At the DFT (LDA) level, 1T-HfSe2 in P-3m1 (+3% shear strain between [1-100] and [0001]) shows a lowest Γ-point phonon frequency excluding acoustic modes (imaginary reported as negative) of 98.02 cm⁻¹. At the SCAN level, alpha-stannous selenide in Pnma shows a calculated minimum direct band gap of 1.140 eV. In the lab, it shows a smallest direct gap of 1.3 eV (bulk). According to DFT-PBEsol, GaAlN2 in R-3m (at a pressure of 6 GPa) (remark: without LO-TO splitting) has a highest Γ-point phonon frequency of 776 cm⁻¹. At the r2SCAN+D3(BJ) level, Ca2Sc2O5 in C2/m shows a calculated minimum direct band gap of 4.048 eV. According to DFT (LDA), digallium pentatelluride in I4/m has an average volume per atom of 29 Å^3/atom. According to DFT (LDA), chalcopyrite-ordered Ga2AsSb has an average volume per atom of 25 Å^3/atom. According to SevenNet-l3i5+D3(BJ) (machine-learned potential), indium trichloride in C2/m has an average volume per atom of 27 Å^3/atom. According to DFT (r2SCAN), RhNiMgIn in Pmmm has an average volume per atom of 15 Å^3/atom. According to PET-OMat-S (machine-learned potential), Na3TeH in Pm-3m has an average volume per atom of 22 Å^3/atom. According to EAM (force field), TaNi5 in F-43m (+1.2% strain applied along the [111] axis) has an average volume per atom of 12 Å^3/atom. According to DFT-PBEsol, RuAgBi2O6 in R3 has an average volume per atom of 14 Å^3/atom. According to DFT (LDA), TaNbCTe2 in C2/m (remark: doubtful: it includes the strain energy of another functional's geometry) has an enthalpy of formation of -0.5 eV/atom. According to EAM (force field), Ag4Al3 in Immm (+2% isotropic strain within the (001) plane) (remark: doubtful: it relaxed to a cell whose proportions differ from the given one's by over 8%) has a strain energy of 5.771 meV per atom and a half-trace of the in-plane stress tensor (compression negative) of 2.583 GPa. According to DFT-PBEsol, LaZrN2I in P21/m (at 2 GPa) has an average volume per atom of 22 Å^3/atom. At the DFT-PBEsol level, InNiCu2Sn8 in I4/mmm (remark: without LO-TO splitting) shows a highest Γ-point phonon frequency of 160 cm⁻¹. At the DFT (LDA) level, CdGaAsSe in R3m shows an enthalpy of formation of -0.4 eV/atom. According to CAM-B3LYP, Sr2CrNbO6 in C2/m (remark: not the ground state) has an average volume per atom of 12 Å^3/atom. At the DFT (r2SCAN) level, A-type yttrium sesquioxide (+1.5% strain applied along the [1-100] axis) shows a strain energy of 0.801 meV per atom and an applied uniaxial stress (σ > 0 for tension) of 1.131 GPa. According to mBEEF, Ruddlesden-Popper Ba2SnO4 in I4/mmm (-0.5% uniaxial strain along [001]) has an average volume per atom of 17 Å^3/atom. As measured, unstrained Ba2SnO4 (I4/mmm) has a volume of 16.17 Å³/atom (diffraction). At the PET-OMAD-S (machine-learned potential) level, TaWN2 in Pmc21 shows an enthalpy of formation of -0.6 eV/atom. At the AM05 level, Ti2WMoC4 in P2/m (remark: doubtful: it includes the strain energy of another functional's geometry) shows an enthalpy of formation of -0.5 eV/atom. At the DFT (r2SCAN) level, LaWO4 in Cmmm shows a bulk modulus B of 174 GPa. According to SG4, In4SnO8 in C2/m has an average volume per atom of 14 Å^3/atom. At the DFT (r2SCAN) level, BeHgSi2P4 in I-4 shows a lowest Γ-point phonon frequency excluding acoustic modes (imaginary reported as negative) of 88.90 cm⁻¹, a Tr(κ_L)/3 at 300 K of 14.57 W/(m·K), a κ_ph(300 K) perpendicular to the c axis of 14.66 W/(m·K) and a mean κ_lat of the monoisotopic crystal at T = 300 K of 14.77 W/(m·K). At the MS2 level, MgCdO2 in R-3m (+1% biaxial strain in the (0001) plane) shows a calculated minimum direct band gap of 2.029 eV. At the DFT (LDA) level, Cs2ScCl5 in P4/mmm (remark: doubtful: it includes the strain energy of another functional's geometry) shows an enthalpy of formation of -2.3 eV/atom. At the hybrid DFT (HSE06) level, LiZrIrPb in F-43m (on the lattice of LiZrIrSn) shows a calculated VBM–CBM gap of 2.1 eV. According to r2SCAN+SOC, PtZn in P4/nmm has an enthalpy of formation of -0.3 eV/atom. According to LAK, Al2Sn2Se3S in Fmm2 (-4.5% uniaxial strain along [010]) has a density of states N(E) averaged over approximately E_F ± 0.2 eV of 0.222 states/eV per atom. According to DFT (r2SCAN), Cd3Hg3Se2Te4 in Cm (+1.2% strain applied along the [010] axis) has a longest Se bond length in the first coordination shell of 2.719 Å and a strain averaged over the two transverse directions of -0.420 %. According to DFT-PBEsol, BaCaAs2 in P-6m2 (+2% strain along the [1-100] axis, no transverse cell relaxation) has a lowest Γ-point phonon frequency excluding acoustic modes (imaginary reported as negative) of 88.60 cm⁻¹. At the HSEsol+SOC level, InAl3P2Sb2 in Cm shows a calculated VBM–CBM gap of 1.4 eV.